First-principles data

- Pb₃Bi₄ (space group P-43m), P = 2 GPa: optB88-vdW volume 37.6 Å³ per atom
- CrFe₅Al₂ (space group I4/mmm), uniaxial [001] strain of -2.4%: DFT (LDA) volume 10.6 Å³ per atom
- GaAlS₃ (space group Cmc2₁), ε_biax = -1.5% in the (010) plane: PET-OMAD-S+D3(BJ) (machine-learned potential) volume 18.1 Å³ per atom
- TiSiGe (space group P2/c), ε_biax = -1.5% in the (010) plane: PET-OMAD-S (machine-learned potential) volume 14.3 Å³ per atom
- C₂H₃AgClN (space group P2₁/m), P = 3 GPa: HSE06+D3 volume 12.1 Å³ per atom
- isoferroplatinum (FePt₃), P = 2.5 GPa: MEAM (force field) (remark: not the ground state) volume 14.1 Å³ per atom; vs measured: FePt3 (Pm-3m) at ambient pressure: volume = 14.42 Å³/atom (diffraction)
- Cs2Rb2KCuBi2 (space group R-3m): MACE-MPA-0 (machine-learned potential) volume 44.5 Å³ per atom
- Ga₆BAs₇ (space group R3m): PET-MAD-S 1.6 (machine-learned potential) volume 21.4 Å³ per atom
- ordered In₀.₆₂₅Ga₀.₃₇₅Te (space group Pm), ε_biax = +1% in the (001) plane: DFT-PBEsol volume 28.2 Å³ per atom
- CrAl (space group Fd-3m): DFT (LDA) volume 12.1 Å³ per atom
- LaY₄LuO₉ (space group Cm): SevenNet-0 (machine-learned potential) volume 14.4 Å³ per atom
- ordered Sr₀.₅Ca₀.₅PdAl₂Si (space group C2): PET-OMat-S (machine-learned potential) volume 19.3 Å³ per atom
- Mg2Pb5S5Se2 (space group Cm): DFT-r2SCAN volume 24.9 Å³ per atom
- alpha-carbon monoxide, uniaxial [001] strain of -2.4%: HSE06+D3 (remark: doubtful: two programs disagree under rev-vdW-DF2) volume 22.2 Å³ per atom
- Ni₄AuAl₃ (space group P4/mmm): DFT-r2SCAN volume 12.3 Å³ per atom
- Fe₂Ga₂Te₅ (space group P-3m1): r2SCAN+rVV10 (remark: not the ground state) volume 27.3 Å³ per atom
- ordered Ba₀.₈Ca₀.₂Te (space group R-3m), ε_biax = -1.5% in the (0001) plane: DFT-r2SCAN volume 40.9 Å³ per atom
- CdWN₂ (space group P6₃/mmc): MACE-MPA-0 (machine-learned potential) (remark: doubtful: it relaxed to a cell whose proportions differ from the given one's by over 8%) volume 12.3 Å³ per atom
- TaHf₂S₂Se₄ (space group P3m1): rev-vdW-DF2 volume 22.8 Å³ per atom
- Ta₄Ni (space group Fmmm): SOGGA volume 16.2 Å³ per atom
- SrV2O6 (space group P-31m): MACE-MPA-0 (machine-learned potential) volume 13.4 Å³ per atom; vs measured: SrV2O6 (Pnma): volume = 12.49 Å³/atom (diffraction)
- C₁₀H₁₅N₃O₈ (space group P1), P = 4 GPa: r2SCAN+D3(BJ) volume 7.3 Å³ per atom; vs measured: C10H15N3O8 (P1) at ambient pressure: volume = 8.78 Å³/atom (291 K, diffraction)
- PbMgSe₂ (space group Pmmn): rev-vdW-DF2 volume 29.1 Å³ per atom
- XeC₂O₄F₂ (space group C2/m), P = 1.5 GPa: PET-OMat-S+D3(BJ) (machine-learned potential) volume 16.2 Å³ per atom